First-principles data

## dinickel germanide (Ni₂Ge) (P4/nmm)
MS1 results
density of states within about 0.2 eV of the Fermi energy: 0.277 states/eV per atom

## Zr₂FeIr₂CoGa₂ (P4̄m2)
DFT-HSE06 results
minimum optical phonon frequency ω_min at the Γ point (imaginary modes negative): 112.5 cm-1

## SrNiCuAu (Pm)
DFT-HSE06 results
computed VBM–CBM gap: 0.00 eV

## Ni₅LiP (P4/mmm), uniaxial [110] strain of +3%
DFT-HSE06 results
remark: doubtful: the cells may be in different spin or electronic states, so their differences needn't come from the stated change
magnetization M: 0.17 Bohr magnetons per atom

## gamma-Nb₄N₃, +4.5% [001]/[100] shear strain
DFT-r2SCAN results
density of states within about 0.2 eV of the Fermi energy: 0.358 states/eV per atom
strain energy per atom: 8.082 meV/atom
shear stress τ: 4.788 GPa

## AuInSnTe₄ (I4̄)
DFT-PBEsol results
remark: doubtful: the gap is so narrow that the bands may be crossed or inverted
computed VBM–CBM gap: 0.09 eV

## Sr₆TaS₈ (Fm3̄m)
SevenNet-0 (machine-learned potential) results
polycrystalline P-wave velocity: 4.502 km/s
shear sound speed (polycrystalline): 2.456 km/s
θ_D from elastic constants: 268.0 K

## RuIn₃ (P4₂/mnm), uniaxial [100] strain of +1%
DFT-HSE06 results
unit-cell parameter c: 7.231 angstrom
density ρ: 8.267 g/cm3
⟨d_NN⟩: 2.668 angstrom
shortest In–X distance (X in the first shell): 2.652 angstrom
longest In bond length in the first coordination shell: 2.788 angstrom
mean lateral strain ε_lat: -0.341 %
expt.: unstrained RuIn3 (P42/mnm): a = 6.995, c = 7.236 Å (powder X-ray diffraction)

## VSn₂ (I4/mcm)
SevenNet-l3i5 (machine-learned potential) results
formation energy from the elements: -0.04 eV atom⁻¹

## Pd₅Li₂Sb (I4/mmm)
DFT-r2SCAN results
density of states within about 0.2 eV of the Fermi energy: 0.394 states/eV per atom

## Ag2InSbSe4 (I-4m2), -1% biaxial strain in the (001) plane
DFT-r2SCAN results
computed VBM–CBM gap: 0.00 eV

## PbCd₂SnS₄ (Pmmm)
SevenNet-l3i5 (machine-learned potential) results
compression modulus: 59 GPa